According to PET-OMAD-S (machine-learned potential), Y3GaN4 (yttrium gallium nitride) (space group P-4m2) has a modulus of rigidity (Hill average) of 30.01 GPa, a Young's modulus (Voigt–Reuss–Hill average) of 83.14 GPa, an elastic stiffness constant C11 of 183.2 GPa, an elastic stiffness constant C12 of 89.69 GPa, an elastic stiffness constant C13 of 113.5 GPa and an elastic stiffness constant C33 of 117.8 GPa.
According to DFT-PBE, KRhO2 (potassium rhodium oxide) (space group R-3m) has an atomic volume of 13 Å³ per atom.
According to SevenNet-l3i5 (machine-learned potential), Nb2CAs MAX phase (space group P6_3/mmc) has an atomic volume of 15 Å³ per atom.
According to DFT-PBEsol, epsilon-Ti2N has a basal-plane resistivity due to electron-phonon scattering at 300 K of 32.26 micro-ohm cm, a phonon-limited electrical resistivity ρ_c at 300 K of 12.38 micro-ohm cm, an EPC constant λ of 0.317 and an electron MFP at 300 K of 6.363 nm.
At the PET-OMAD-S (machine-learned potential) level, half-Heusler LuNiSb (space group F-43m) shows an atomic volume of 20 Å³ per atom. Measurements on LuNiSb (F-43m) find a volume of 20.04 Å³/atom (diffraction).
According to DFT-PBEsol, wurtzite BP (space group P6_3mc) has a bulk modulus B of 170 GPa. In experiments on BP (F-43m), the bulk modulus is 173 GPa.
According to rSCAN, cubic BaCl2 (space group Fm-3m) has a calculated VBM–CBM gap of 6.0 eV.
At the DFT-PBEsol level, intermetallic AgCd (space group Pm-3m) shows a density of states within about 0.2 eV of the Fermi energy of 0.246 states/eV per atom, a mean Fermi speed of 15.62 10⁵ m/s, a Drude ħω_p (rms average over x, y and z) of 9.246 eV and a (ρλ)_avg over directions of 8.855 10⁻¹⁶ Ω m².
At the DFT-PBEsol level, CaZn2As2 (calcium zinc arsenide) (space group P-3m1) shows a lowest ω_opt(Γ) (< 0 if imaginary) of 60.96 cm^-1, a direction-averaged lattice contribution to the thermal conductivity at 300 K of 4.516 W/mK, a basal-plane (⊥ c) lattice thermal conductivity at T = 300 K of 5.363 W/mK, a lattice contribution to the c-axis thermal conductivity at 300 K of 2.822 W/mK and a mean phonon thermal conductivity κ_ph at 300 K, excluding phonon-isotope scattering of 4.561 W/mK.
At the DFT-PBE level, Ga2YN3 (space group P3m1) shows an electron effective mass m* of 0.16 m0.
According to DFT-PBEsol, SnGeSSe (space group R3m) (+1.5% (0001) biaxial strain) has an atomic volume of 23 Å³ per atom.
According to DFT-HSE06, MgO (space group Fm-3m) (+4.5% shear strain between [001] and [110]) has a calculated VBM–CBM gap of 6.2 eV. Experiment gives unstrained MgO (Fm-3m) a band gap of 7.77 eV (reflectance).